Crystal	Space group	Case	Functional	Result	lab value
Al₂LaGe₂	#164	-1.5% biaxial strain in the (0001) plane	PBEsol	lattice constant a 4.210 Å; lattice constant c 7.044 Å	unstrained Al2LaGe2 (P-3m1): a = 4.297, c = 7.013 Å (diffraction)
ScY₃O₆	#146	-	PBE	lattice constant a 5.697 Å; lattice constant c 14.93 Å	-
NiMnCl₄	#65	Li_Ni defect, 1 in every 4 substituted	PBE	lattice constant a 8.247 Å; lattice constant b 8.437 Å; lattice constant c 3.606 Å; mean distance from the doped site to its 6 nearest neighbours 2.540 Å; change in volume per atom 0.815 %	-
antifluorite Na₂Se	#225	-	PBE	lattice constant a 6.843 Å	a = 6.82 Å (CaF2 type)
Ga₃Pt₂	#164	-	PBEsol	lattice constant a 4.251 Å; lattice constant c 5.223 Å; density 12.18 g/cm³; mean distance to the nearest neighbour 2.529 Å; shortest distance between two atoms 2.512 Å	a = 4.22, c = 5.17 Å (D5_13)
Al₅PAs₄	#119	Be_Al defect (site 3 of 3), 1 in every 25 substituted	PBEsol	lattice constant a 3.969 Å; lattice constant c 28.14 Å; mean distance from the doped site to its 4 nearest neighbours 2.271 Å; change in volume per atom -1.093 %	-
GaBP2	R3m	-	r²SCAN	lattice constant a 3.527 Å; lattice constant c 17.61 Å; density 3.741 g/cm³; mean distance to the nearest neighbour 2.075 Å; shortest distance between two atoms 1.961 Å	-
face-centered cubic Pd	-	-	PBE	lattice constant a 3.940 Å; density 11.55 g/cm³; mean distance to the nearest neighbour 2.786 Å; mean distance from Pd to its 12 nearest neighbours 2.786 Å	a = 3.891 Å, density = 12.02 g/cm³ (cubic, 293 K)
3R-InSe	-	S_Se defect (site 1 of 2), 1 in every 14 substituted	PBE+D3(BJ)	lattice constant a 4.026 Å; lattice constant c 24.86 Å; mean distance from the doped site to its 3 nearest neighbours 2.550 Å; change in volume per atom -0.707 %	-
NbP	#109	As_P defect, 1 in every 18 substituted	PBEsol	lattice constant a 3.326 Å; lattice constant c 11.30 Å; mean distance from the doped site to its 6 nearest neighbours 2.568 Å; change in volume per atom 0.568 %	-
LuRbSe₂	#166	-	PBE	lattice constant a 4.165 Å; lattice constant c 23.93 Å	a = 4.129, c = 23.614 Å (153 K, diffraction)
Sc2O3	R-3c	-	PBE	lattice constant a 5.361 Å; lattice constant c 14.33 Å	-
Bi₂YO₄Br	#123	I_Br defect, 1 in every 4 substituted	PBEsol	lattice constant a 3.870 Å; lattice constant c 9.216 Å; mean distance from the doped site to its 20 nearest neighbours 3.673 Å; change in volume per atom 1.687 %	-
Si5CGe4	R3m	-	PBEsol	lattice constant a 3.764 Å; lattice constant c 46.56 Å; density 3.862 g/cm³; mean distance to the nearest neighbour 2.263 Å; shortest distance between two atoms 2.011 Å	-
Ga₅P₃AsSb	#8	-	r²SCAN	lattice constant a 6.894 Å; lattice constant b 3.980 Å; lattice constant c 16.44 Å	-
La2Zr2O7	Fd-3m	Cl substituting for O (next to 4 La), 1 in 28	PBE	lattice constant a 11.01 Å; mean distance from the doped site to its 4 nearest neighbours 2.696 Å; change in volume per atom 4.144 %	-